Computed values

- AlB2-type niobium diboride: r2SCAN meta-GGA a-axis lattice constant 3.103 Å, c lattice constant 3.322 Å, density 6.867 g/cm³, mean distance to the closest neighbouring atom 2.008 Å, distance from niobium to the closest atom in its first coordination shell 2.443 Å, longest Nb–X distance (X = first-shell neighbor) 2.443 Å [experiment: a = 3.089, c = 3.3 Å (ε, AlB2 type), density 6.97 g/cm³ (hexagonal)]
- rhombohedral AlSiP [R3m], +2.25% (11-20) biaxial strain: r2SCAN meta-GGA a-axis lattice constant 3.907 Å, c lattice constant 29.30 Å, density 2.251 g/cm³, mean distance to the closest neighbouring atom 2.362 Å, distance from silicon to the closest atom in its first coordination shell 2.319 Å, longest Si–X distance (X = first-shell neighbor) 2.537 Å
- cubic Cu (copper) [Fm-3m]: r2SCAN meta-GGA a-axis lattice constant 3.576 Å, density 9.231 g/cm³, mean distance to the closest neighbouring atom 2.529 Å, distance from copper to the closest atom in its first coordination shell 2.529 Å, longest Cu–X distance (X = first-shell neighbor) 2.529 Å [experiment: a = 3.61 Å (cubic), density 8960 kg/m³ (at STP)]
- SrS3 [Aea2]: r2SCAN meta-GGA a-axis lattice constant 6.920 Å, unit cell dimension b 8.127 Å, c lattice constant 7.162 Å, density 3.031 g/cm³, mean distance to the closest neighbouring atom 2.310 Å
- cubic Pd3In [Pm-3m], +1.5% (111) biaxial strain: r2SCAN meta-GGA a-axis lattice constant 4.021 Å, density 11.09 g/cm³, mean distance to the closest neighbouring atom 2.817 Å, distance from indium to the closest atom in its first coordination shell 2.817 Å, longest In–X distance (X = first-shell neighbor) 2.870 Å, ε⊥ (normal to the (111) plane) -1.351 %
- monoclinic SO3 (sulfur trioxide) [P21/c], +0.75% (001) biaxial strain: r²SCAN+D3(BJ) a-axis lattice constant 6.144 Å, unit cell dimension b 4.077 Å, c lattice constant 8.939 Å, density 2.534 g/cm³, mean distance to the closest neighbouring atom 1.463 Å, distance from oxygen to the closest atom in its first coordination shell 1.408 Å [experiment: SO3 (P21/c): a = 6.2, b = 4.06, c = 9.31 Å (X-ray diffraction, on the paper's own axes); unstrained SO3 (asbestos-like form, P21/c): density 2.42 g/cm³]
- monoclinic InB3N4 [Cm], +1% (001) biaxial strain: r2SCAN meta-GGA a-axis lattice constant 9.572 Å, unit cell dimension b 2.680 Å, c lattice constant 5.689 Å, density 4.799 g/cm³, mean distance to the closest neighbouring atom 1.574 Å, distance from nitrogen to the closest atom in its first coordination shell 1.469 Å
- trigonal SiC (silicon carbide) [P3m1], +1.5% (11-20) biaxial strain: HSE06 hybrid DFT a-axis lattice constant 3.105 Å, c lattice constant 12.76 Å, density 3.156 g/cm³, mean distance to the closest neighbouring atom 1.891 Å, distance from carbon to the closest atom in its first coordination shell 1.890 Å, longest C–X distance (X = first-shell neighbor) 1.915 Å [experiment: unstrained SiC (4H, P63mc): density 3.22 g/cm³ (298 K, from lattice parameters)]
- monoclinic ordered LiAl0.5Ga0.5I4 [C2], [001] axis strained uniaxially by +0.75%: r2SCAN meta-GGA a-axis lattice constant 9.297 Å, unit cell dimension b 11.44 Å, c lattice constant 9.355 Å, density 3.757 g/cm³, mean distance to the closest neighbouring atom 2.602 Å, distance from lithium to the closest atom in its first coordination shell 2.790 Å
- NbAl2 [P6/mmm]: r2SCAN meta-GGA a-axis lattice constant 4.461 Å, c lattice constant 2.814 Å, density 5.029 g/cm³, mean distance to the closest neighbouring atom 2.655 Å, mean bond length at the Nb site for 14-fold coordination 2.917 Å
- monoclinic NiHf [P21/m]: DFT (PBEsol) a-axis lattice constant 3.212 Å, unit cell dimension b 4.026 Å, c lattice constant 5.087 Å, density 12.53 g/cm³, mean distance to the closest neighbouring atom 2.609 Å, ∠(a, c) of the conventional cell 107.1 °
- monoclinic Li3Au3H4F2 [Cm]: DFT (PBEsol) a-axis lattice constant 5.430 Å, unit cell dimension b 9.269 Å, c lattice constant 5.559 Å, density 8.181 g/cm³, mean distance to the closest neighbouring atom 1.722 Å, ∠(a, c) of the conventional cell 108.5 °
- HgZn2S3 [Imm2]: DFT (PBEsol) a-axis lattice constant 3.878 Å, unit cell dimension b 11.70 Å, c lattice constant 5.556 Å, density 5.634 g/cm³, mean distance to the closest neighbouring atom 2.352 Å
- trigonal Na3In3SeS5 [P31m], external pressure of 0.5 GPa: HSE06 hybrid DFT a-axis lattice constant 6.608 Å, c lattice constant 6.811 Å, density 4.209 g/cm³, mean distance to the closest neighbouring atom 2.691 Å, distance from sodium to the closest atom in its first coordination shell 2.865 Å, longest Na–X distance (X = first-shell neighbor) 2.951 Å
- tetragonal BaMg2Sb2 [I4/mmm]: r2SCAN meta-GGA a-axis lattice constant 4.572 Å, c lattice constant 14.82 Å, density 4.604 g/cm³, mean distance to the closest neighbouring atom 3.056 Å, mean bond length at the Mg site for 8-fold coordination 3.054 Å [experiment: BaMg2Sb2 (Al2CaSi2 type, P-3m1): density 4.47 g/cm³ (X-ray density)]
- GaAlP2 [C2/m]: r2SCAN meta-GGA a-axis lattice constant 13.09 Å, unit cell dimension b 3.853 Å, c lattice constant 6.672 Å, density 3.178 g/cm³, mean distance to the closest neighbouring atom 2.300 Å, ∠(a, c) of the conventional cell 99.80 °
- monoclinic MoSTe [Cm], [010] axis strained uniaxially by +3%: r²SCAN+D3(BJ) a-axis lattice constant 13.77 Å, unit cell dimension b 3.451 Å, c lattice constant 10.04 Å, density 6.330 g/cm³, mean distance to the closest neighbouring atom 2.500 Å, distance from molybdenum to the closest atom in its first coordination shell 2.374 Å
- tetragonal ordered Ga0.25Al0.75N [P-4m2], -1.2% (001) biaxial strain: r2SCAN meta-GGA a-axis lattice constant 3.078 Å, c lattice constant 8.899 Å, density 4.072 g/cm³, mean distance to the closest neighbouring atom 1.891 Å, distance from aluminum to the closest atom in its first coordination shell 1.880 Å, longest Al–X distance (X = first-shell neighbor) 1.889 Å
- orthorhombic BaCu4As2 [Cmmm]: r2SCAN meta-GGA a-axis lattice constant 4.086 Å, unit cell dimension b 15.34 Å, c lattice constant 4.124 Å, density 6.958 g/cm³, mean distance to the closest neighbouring atom 2.546 Å, distance from barium to the closest atom in its first coordination shell 3.434 Å
- monoclinic Cd2HgSe3 [Cc]: HSE06 hybrid DFT a-axis lattice constant 7.538 Å, unit cell dimension b 13.06 Å, c lattice constant 7.542 Å, density 6.287 g/cm³, mean distance to the closest neighbouring atom 2.662 Å, ∠(a, c) of the conventional cell 109.5 °
- triclinic AuO2F6 [P-1], external pressure of 3 GPa: r²SCAN+D3(BJ) a-axis lattice constant 4.781 Å, unit cell dimension b 4.860 Å, c lattice constant 4.887 Å, density 5.388 g/cm³, mean distance to the closest neighbouring atom 1.733 Å, distance from oxygen to the closest atom in its first coordination shell 1.134 Å [experiment: AuO2F6 (P-1): a = 4.935, b = 4.98, c = 5.013 Å (single crystal, 151 K, single-crystal X-ray diffraction, on the paper's own axes)]
- trigonal Sn3Se4Te2 [P-3m1], [11-20] axis strained uniaxially by +0.8%: r²SCAN+D3(BJ) a-axis lattice constant 3.918 Å, c lattice constant 19.08 Å, density 6.037 g/cm³, mean distance to the closest neighbouring atom 2.773 Å, distance from tin to the closest atom in its first coordination shell 2.732 Å, longest Sn–X distance (X = first-shell neighbor) 2.905 Å
- cubic MgNiCuZn [F-43m], external pressure of 10 GPa: r2SCAN meta-GGA a-axis lattice constant 5.777 Å, density 7.302 g/cm³, mean distance to the closest neighbouring atom 2.501 Å, distance from zinc to the closest atom in its first coordination shell 2.501 Å, longest Zn–X distance (X = first-shell neighbor) 2.501 Å, dilatation ΔV/V -7.078 %
- tetragonal Ti2RuB2 [P4/mbm]: r2SCAN meta-GGA a-axis lattice constant 5.848 Å, c lattice constant 3.181 Å, density 6.668 g/cm³, mean distance to the closest neighbouring atom 2.136 Å
- tetragonal La2FeAlO6 [I4/m], -1.5% (001) biaxial strain: HSE06 hybrid DFT (remark: not the ground state) a-axis lattice constant 5.349 Å, c lattice constant 7.851 Å, density 6.752 g/cm³, mean distance to the closest neighbouring atom 2.016 Å, distance from iron to the closest atom in its first coordination shell 1.975 Å, longest Fe–X distance (X = first-shell neighbor) 2.012 Å
- tetragonal AgCu2SbTe4 [I-42m], +0.75% (110) biaxial strain: r2SCAN meta-GGA a-axis lattice constant 6.223 Å, c lattice constant 12.31 Å, density 6.040 g/cm³, mean distance to the closest neighbouring atom 2.631 Å, distance from tellurium to the closest atom in its first coordination shell 2.571 Å, longest Te–X distance (X = first-shell neighbor) 2.831 Å
- NiPb4 [Fmmm]: r2SCAN meta-GGA a-axis lattice constant 6.506 Å, unit cell dimension b 6.514 Å, c lattice constant 12.98 Å, density 10.72 g/cm³, mean distance to the closest neighbouring atom 2.814 Å, mean bond length at the Pb site for 8-fold coordination 3.142 Å
- rhombohedral CrTiCN [R3m], external pressure of 7.5 GPa: r2SCAN meta-GGA a-axis lattice constant 2.988 Å, c lattice constant 14.23 Å, density 5.701 g/cm³, mean distance to the closest neighbouring atom 2.067 Å, mean distance between the chromium site and the 6 closest atoms 2.082 Å
- tetragonal AgHg2GaS4 [I-42m], +2% (001) biaxial strain: HSE06 hybrid DFT a-axis lattice constant 5.968 Å, c lattice constant 10.81 Å, density 6.096 g/cm³, mean distance to the closest neighbouring atom 2.405 Å, distance from mercury to the closest atom in its first coordination shell 2.567 Å, longest Hg–X distance (X = first-shell neighbor) 2.567 Å
- tetragonal Sr4CoAu [P4/mmm]: DFT (PBEsol) a-axis lattice constant 5.170 Å, c lattice constant 7.367 Å, density 5.114 g/cm³, mean distance to the closest neighbouring atom 3.141 Å, mean bond length at the Co site for 8-fold coordination 3.124 Å
- Ba2CuAu [P63/mmc], -0.75% uniaxial strain along [1-100]: r2SCAN meta-GGA a-axis lattice constant 4.596 Å, density 5.818 g/cm³, mean distance to the closest neighbouring atom 3.003 Å, distance from gold to the closest atom in its first coordination shell 2.654 Å, longest Au–X distance (X = first-shell neighbor) 2.664 Å, mean lateral strain ε_lat 0.218 %
- trigonal Ba3S2Se [P-3m1]: r2SCAN meta-GGA a-axis lattice constant 4.592 Å, c lattice constant 11.26 Å, density 4.485 g/cm³, mean distance to the closest neighbouring atom 3.236 Å